crystal	space group	case	theory	remark	result	experiment
Zn₇Be₈NiS₁₆	P1, no. 1	-	r2SCAN	-	E_f -1.02 eV/atom	-
La₃AlSn₃	C2/m, no. 12	-	r2SCAN	-	E_f -0.79 eV/atom	-
Sm₂OS₂	P2₁/c, no. 14	-	HSE06	4f levels left out	calculated direct gap Eg^dir 3.50 eV; calculated band gap with SOC 3.34 eV	-
Pm₄HgSe₃	I4/mmm, no. 139	-	r2SCAN	-	E_f -1.75 eV/atom	-
TaNi₂Te₂	Pnma, no. 62	-	r2SCAN+rVV10	-	exfoliation energy per unit area 22.5 meV Å⁻²; exfoliation energy excluding the vdW contribution 4.18 meV Å⁻²	-
TlSbO₂	C2/c, no. 15	(010)-oriented surface	r2SCAN+rVV10	-	semilocal EA 3.30 eV; ionization potential (semilocal DFT) 4.81 eV	-
CaScBi	I4/mmm, no. 139	-	PBEsol	-	atomic volume 28.0 A^3/atom	-
AlB2-type CrB₂	P6/mmm, no. 191	nonmagnetic calculation	r2SCAN	-	atomic volume 7.4 A^3/atom	CrB2 (P6/mmm): volume = 7.82 Å³/atom (diffraction)
CaZnSn	P6₃/mmc, no. 194	(0001)-oriented surface	r2SCAN	-	E_surf 0.79 J m-2	-
Ag₂HgSnTe₃S	Cm, no. 8	-	G0W0 with spin-orbit coupling	-	calculated energy gap 0.29 eV	-
Na₂TeO₃	P2₁/c, no. 14	-	r2SCAN+rVV10	-	E_f -1.69 eV/atom	formation enthalpy = -1003 kJ/mol
LaPt₄In₆	I4̄2m, no. 121	-	r2SCAN+rVV10	-	incompressibility 113 GPa	-
FeIn₈(PF₆)₇F₆	P1, no. 1	-	PBE0	the magnetic order is undecided	total magnetic moment per atom 0.08 Bohr magnetons per atom	-
ordered Cd₀.₂₅Zn₀.₇₅Se	I4̄2m, no. 121	(102)-oriented surface	r2SCAN	-	ionization energy 5.94 eV	-
RbSbTe₂	R3̄m, no. 166	-	r2SCAN+rVV10	-	total magnetic moment per atom 0.00 Bohr magnetons per atom	-
Na3Sr2TaO6	C2/m	-	DD-RSH-CAM with spin-orbit coupling	-	calculated energy gap 7.12 eV	-